Simulation summary

- Li5YO4 (space group C2/m, monoclinic): r2SCAN+D3(BJ) hole effective mass mh* harmonically averaged over directions 1.322 m_0
- Bi4O7 (space group P-1), -2% biaxial strain in the (001) plane: evGW0@r2SCAN computed smallest direct gap 2.672 eV; vs measured: unstrained Bi4O7 (P-1): band gap 1.89 eV (optical gap quoted from earlier work)
- InAl4Sb5 (space group I-4m2): HSE06 hybrid DFT volume 30.4 Å³/atom
- TiPd4 (space group I4/m, tetragonal): MS-PBEl density of electronic states g(E) within roughly 0.4 eV on either side of the Fermi level 0.877 states/eV per atom
- Al2GaPO7 (space group Cm, monoclinic): BEEF-vdW (remark: doubtful) hole effective mass mh* harmonically averaged over directions 3.819 m_0
- AlBN2 (space group Pmc21, orthorhombic), -2.4% biaxial strain parallel to (100): r2SCAN meta-GGA longest B–neighbour distance in the first coordination sphere 1.684 Å, strain perpendicular to the (100) plane 1.312 %
- Nb3B2 (space group P4/mbm): AM05 density of electronic states g(E) within roughly 0.2 eV on either side of the Fermi level 0.290 states/eV per atom
- ordered CuGaTe1.5S0.5 (space group C2, monoclinic): HSE12s effective mass of electrons 0.14 m_0
- PbGeSeTe (space group R3m): r2SCAN meta-GGA E_f -0.32 eV/atom
- In3BPSb3 (space group R3m, rhombohedral), same cell size and shape as In3BAsSb3: AM05 density of electronic states g(E) within roughly 0.2 eV on either side of the Fermi level 0.088 states/eV per atom
- ordered GeS0.2Se0.6Te0.2 (space group R3m, rhombohedral), -1% biaxial strain parallel to (0001): DFT-LDA (remark: doubtful: it relaxed to a cell whose proportions differ from the given one's by over 8%) strain-induced change in total energy 1.620 meV/atom, average in-plane normal stress (+ tensile, − compressive) -1.162 GPa
- Cu2CdSnSe2Te2 (space group Fmm2): PET-OMAD-S (machine-learned potential) E_f -0.23 eV/atom
- Ga4N2AsSb (space group Pmm2, orthorhombic): DFT (PBEsol) volume 18.0 Å³/atom
- Fe2Pd2Al (space group R-3m, rhombohedral): PET-OMat-S (machine-learned potential) bulk elastic modulus 144 GPa
- ordered Sc0.25Ga0.25Al0.5N (space group Pmm2, orthorhombic), +2% biaxial strain parallel to (001): HSE06 hybrid DFT computed smallest direct gap 3.899 eV
- AgCuIn2Te4 (space group I-4, tetragonal), under an applied pressure of 4 GPa: HSE06 hybrid DFT volume 30.0 Å³/atom